Computed values

DFT-PBE run on aluminum nitride, +1% uniaxial strain along [11-20] finished: calculated VBM–CBM gap = 3.98 eV [observed: unstrained AlN (adamantine, P63mc): band gap = 6.2 eV (300 K)]
DFT (LDA) run on Ga3PAs2 (space group P3m1), P3m1 order with 17% unlike pairs finished: energy difference ΔE with respect to the P63mc ordered configuration = -0.036 meV atom⁻¹
DFT-PBEsol run on NaLiNb2S6 (space group R3) finished: enthalpy of formation = -1.02 eV atom⁻¹
DFT-PBEsol run on SnSiGe2 (space group I-42d), -2% biaxial strain in the (001) plane finished: cell volume per atom = 24.0 Å^3/atom
DFT (LDA) run on FeNiB2 (space group Amm2, no. 38), +2.4% uniaxial strain along [010] finished: unit cell dimension a = 2.969 Å, cell parameter along the b axis = 2.874 Å, unit cell dimension c = 7.147 Å, calculated density = 7.416 g/cc, average distance from each atom to its closest neighbor = 1.928 Å, minimum distance from B to its nearest neighbors = 1.808 Å
DFT-PBE run on MgZn2O3 (space group Cmc2_1, no. 36), Cmc21 order with 56% unlike pairs finished: cell volume per atom = 12.3 Å^3/atom
LAK run on sodium peroxide (space group P-62m, no. 189) finished: cell volume per atom = 12.0 Å^3/atom [observed: volume = 12.40 Å³/atom (diffraction)]
SCAN run on simple cubic antimony finished: cell volume per atom = 28.9 Å^3/atom [observed: volume = 31.55 Å³/atom (diffraction)]
r2SCAN+rVV10 run on ordered WS0.5Se1.5 (space group P3m1, no. 156) finished: cell volume per atom = 20.1 Å^3/atom
DFT-HSE06 run on In2TeSe, sheet finished: calculated direct band gap = 2.341 eV
DFT (LDA) run on ordered W0.375Mo0.625N (space group Pm, no. 6) finished: cell volume per atom = 9.7 Å^3/atom
optB88-vdW run on SnPtS2Se2, sheet finished: EA = 4.99 eV
DFT-r2SCAN run on Ruddlesden–Popper Sr3Ir2O7 (space group Ccce, no. 68), -2% uniaxial strain along [100] (remark: doubtful) finished: density of states within about 0.4 eV of the Fermi energy = 0.511 states/eV per atom
DFT-r2SCAN run on ordered AlTe0.25Se0.25S0.5 (space group Fmm2, no. 42) finished: enthalpy of formation = -0.49 eV atom⁻¹
DFT-PBE run on Mn11In4Sn (space group P2/m, no. 10) finished: largest local spin magnetic moment μ_spin = 3.300 μB
DFT-PBEsol run on Zr3HfO8 (space group P-4m2) finished: electron effective mass m* = 0.82 mₑ
DFT-PBE run on MgCdZn3O5 (space group R3m), -1.5% biaxial strain in the (10-10) plane finished: cell volume per atom = 13.0 Å^3/atom
DFT (LDA) run on CuPt-ordered In0.5Ga0.5P (space group R3m, no. 160), at 1 GPa finished: cell volume per atom = 22.0 Å^3/atom
PET-OMat-S (machine-learned potential) run on Y3Sc4GaN8 (space group Pm, no. 6) finished: B0 = 162 GPa
SCAN run on WMoSe4, sheet, +2.25% uniaxial strain in its plane, at right angles to a shortest lattice vector finished: E_vac − E_VBM = 5.46 eV
PET-MAD-S 1.6 (machine-learned potential) run on PdAuSn8 (space group C222) finished: enthalpy of formation = -0.06 eV atom⁻¹
RPBE run on Cs3LuBr6 (space group Fm-3m, no. 225), at 0.5 GPa finished: calculated VBM–CBM gap = 4.54 eV
WC run on VNbSiN (space group R3m, no. 160), at 6 GPa finished: density of states within about 0.2 eV of the Fermi energy = 0.963 states/eV per atom, Fermi-surface average of vF = 2.963 10⁵ m/s
MACE-MPA-0 (machine-learned potential) run on FeAu2Ni (space group P4/mmm, no. 123) (remark: not the ground state) finished: lowest optical-branch frequency at the BZ center (negative for an imaginary mode) = 78.44 cm^-1